Simulation summary

DFT-PBEsol gives ordered Hf0.25Zr0.5Ti0.25O2 in I-4 (+3% biaxial strain in the (001) plane, other dimensions held) an energy difference ΔE with respect to the unstrained lattice of 32.08 meV/atom and a mean biaxial stress (tension positive) of 15.19 GPa.
DFT-PBEsol predicts that NbWCo4 in F-43m (-2.25% uniaxial strain along [110]) has a computed VBM–CBM gap of 0.00 eV.
DFT-PBE gives Ge3Si3N8 in Imm2 (+2.25% uniaxial strain along [100]) a distance from nitrogen to the furthest atom in its first coordination sphere of 2.015 Å and a mean ε_trans of -0.389 %.
DFT (LDA) gives sinoite (Si2N2O) (remark: without LO-TO splitting) a top zone-centre optical mode of 1051 cm⁻¹.
DFT-PBE predicts that Ti2CN in Pmmm has an electronic density of states near the Fermi level (within about 0.4 eV) of 0.298 states/eV per atom.
DFT-PBEsol predicts that LaPd2P2 in I4/mmm (+1.2% biaxial strain in the (001) plane) has a unit-cell parameter a of 4.206 Å, a length of lattice vector c of 9.764 Å, a volumetric mass density of 7.953 g/cm3, a mean nearest-neighbour distance of 2.530 Å, a shortest Pd–X distance (X in the first shell) of 2.479 Å and a distance from palladium to the furthest atom in its first coordination sphere of 2.479 Å. Measurements on unstrained LaPd2P2 (I4/mmm) find a = 4.188, c = 9.857 Å.
DFT-PBE gives Ge2SbGaTe5 in P3m1 (P3m1 order with 20% unlike pairs) an electronic density of states near the Fermi level (within about 0.4 eV) of 0.335 states/eV per atom.
PET-MAD-S 1.6 (machine-learned potential) gives Cu3In in P-3m1 a mean atomic volume of 14.6 Å3/atom.
DFT-PBEsol predicts that TaW2 in I4/mmm has a product of resistivity and electron mean free path in the ab plane of 9.190 10⁻¹⁶ Ω m² and a bulk resistivity × MFP, c direction of 10.37 10⁻¹⁶ Ω m².
DFT-r2SCAN gives Re2RuB2 in P4/mbm an electronic density of states near the Fermi level (within about 0.2 eV) of 0.558 states/eV per atom.
PET-OMat-S (machine-learned potential) gives Co3Ge2Se2 in R-3m (remark: without LO-TO splitting) a top zone-centre optical mode of 365 cm⁻¹.
DFT-PBEsol predicts that SiC in R3m has a volumetric mass density of 3.177 g/cm3, a mean nearest-neighbour distance of 1.819 Å, a unit-cell parameter a of 2.869 Å, a length of lattice vector c of 35.28 Å and a mean C-site bond distance (CN = 4) of 1.756 Å. Experiment gives SiC (hexagonal, P63mc) a density of 3.21 g/cm³ (293 K).